Calculated properties

Q: What does PBEsol give for the (101̄0) facet of cobalt monoaluminide (CoAl) (P6₃/mmc) (t_film = 9.3 Å) (remark: doubtful: the cells may differ in a second way, such as a distortion that only some of them made, so their differences needn't come from the stated change)?
A: The surface energy is 1.25 J/m².

Q: What does WC give for the (100) surface of Li3PS2Se2 (P-421m) (15.4 Å film)?
A: The ionization potential is 5.91 eV.

Q: What does PBE give for ZnCd₅S₆ (P31m)?
A: The formation energy is -0.66 eV per atom.

Task: estimate the PBEsol result for PdNiSi (P31m).
Answer: density of states within about 0.4 eV of the Fermi level 0.230 states/eV per atom

Task: estimate the PBE+D3(BJ) result for a nanosheet of SnCuO₂ (P4mm) (layer number N = 1).
Answer: formation energy -0.73 eV per atom

Task: estimate the PBE result for the (010) facet of WMoSi₄ (Cmmm) (t_film = 7.9 Å).
Answer: surface energy 2.34 J/m²

Q: What does HSE06 give for the (112̄0) facet of Ge₅Si (P3m1) (H-terminated 4.0 Å slab)?
A: The calculated band gap is 2.63 eV.

Q: What does HSE06@PBE give for the (100) facet of GaAlP₂ (Pmn2₁) (t_film = 7.7 Å)?
A: The electron affinity is 3.57 eV.

Q: What does PET-OMat-S (machine-learned potential) give for a v_N× center in Ta₄CN (P3̄m1) (24-atom supercell, referenced to the pure elements)?
A: The formation energy is 2.51 eV.

Task: estimate the PBE+D3 result for a nanosheet of Hg₂GeO₄ (Fddd) (number of layers: 2).
Answer: mean electron effective mass 0.65 electron masses

Task: estimate the HSE06 result for ZrTi₃O₈ (P1) (remark: doubtful: the cells may differ in a second way, such as a distortion that only some of them made, so their differences needn't come from the stated change).
Answer: calculated band gap 3.83 eV

Task: estimate the r2SCAN result for InGa2Al2As5 (Cm).
Answer: calculated smallest direct gap 0.999 eV

Task: estimate the vdW-DF2 result for the (100) facet of CoCuGe₂ (Pmn2₁) (t_film = 8.7 Å).
Answer: work function 4.62 eV

Q: What does PBEsol give for the (001) facet of cobalt disulphide (CoS₂) (Pa3̄) (t_film = 10.8 Å)?
A: The density of states within about 0.2 eV of the Fermi level is 0.501 states/eV per atom and the largest spin moment on one atom is 0.261 μB.

Q: What does PET-OMat-S (machine-learned potential) give for a Bi_Sb center in gold diantimonide (AuSb₂) (Pa3̄) (substitution level 1/16)?
A: The substitution energy is 0.04 eV.

Q: What does HSE06@PBE give for the (110) facet of InGaN₂ (I4̄2d) (t_film = 6.8 Å)?
A: The electron affinity is 4.61 eV.

Q: What does PBEsol give for a neutral Se vacancy (site 2 of 3) in Zn4TeSe3 (R3m) (32-atom cell)?
A: The mean outward shift of the defect site's first shell of neighbours is -0.089 Å and the largest shift of a host atom is 0.767 Å.

Q: What does LDA give for a (110)-cut slab of indium monoantimonide (InSb) (around 14 angstroms thick, outermost antimony swapped out for nitrogen)?
A: The work function is 4.82 eV.

Q: What does MACE-MPA-0 (machine-learned potential) give for V₂NbB₂C (P3̄m1)?
A: The bulk modulus is 282 GPa.

Task: estimate the r²SCAN+D3(BJ) result for a v_Hf× center in hafnium pentatelluride (HfTe₅) (Cmcm) (calculated in a cell of 36 atoms).
Answer: calculated gap between filled and empty levels 0.000 eV

Q: What does PBEsol give for BaLi₂GeSe₄ (I4̄2m)?
A: The transverse speed of sound in a polycrystal is 2.035 km/s and the elastic Debye temperature is 231.2 K.

Q: What does vdW-DF-cx give for a nanosheet of Hf₂Se₃S (remark: doubtful: it includes the strain energy of another functional's geometry)?
A: The formation energy is -1.37 eV per atom.

Q: What does rev-vdW-DF2 give for a nanosheet of bismuth sulphide (Bi₂S₃) (R3̄m) (layer number N = 1) (remark: doubtful: it includes the strain energy of another functional's geometry)?
A: The formation energy is -0.43 eV per atom.

Task: estimate the LDA result for the (001) surface of ScGaO3 (Pnma) (5.0 Å film).
Answer: ionization potential 6.90 eV

Task: estimate the SevenNet-0 (machine-learned potential) result for Ba₂Pd₄Bi₃As (I4mm) (remark: doubtful: it relaxed to a cell whose proportions differ from the given one's by over 8%).
Answer: highest zone-centre vibration of the computed cell 180.8 cm⁻¹ and energy of mixing from BaPd2As2 and BaPd2Bi2 in the P4/mmm structure 8.454 meV/atom

Task: estimate the PBEsol result for the (101̄0) facet of ZrSiC₂ (P6₃mc) (t_film = 5.7 Å).
Answer: surface energy 1.44 J/m²

Task: estimate the PBE result for Sn₃Si (P4̄m2).
Answer: density 4.964 g/cm³, mean distance to the nearest neighbour 2.716 Å, mean distance from Si to its 4 nearest neighbours 2.676 Å and mean distance from Sn to its 4 nearest neighbours 2.782 Å

Task: estimate the HSE06@PBE result for Sn₃GeO₈ (Immm).
Answer: calculated widest gap near the Fermi level 3.069 eV and calculated gap between filled and empty levels 3.069 eV

Q: What does PBE give for yttrium orthotantalate (YTaO₄) (P2₁/c)?
A: The volume is 13.4 Å³ per atom.
In the lab, YTaO4 (P2/c) shows a volume of 12.22 Å³/atom (diffraction).

Q: What does HSE03 give for the (100) facet of Sc₂GaAl₃N₆ (C2/m) (t_film = 13.6 Å)?
A: The electron affinity is 2.72 eV.

Q: What does PBEsol give for the (111) facet of fcc palladium (t_film = 6.8 Å) (remark: doubtful: it includes the strain energy of another functional's geometry)?
A: The surface energy is 1.72 J/m².
In the lab, Pd (fcc, Fm-3m) shows a mean surface energy of 2.1 J/m².

Task: estimate the PW91 result for a v_Al× center (next to 4 As) in Al₃Ga₂P₃As₂ (Cm) (calculated in a cell of 30 atoms) (remark: doubtful).
Answer: calculated widest gap near the Fermi level 0.762 eV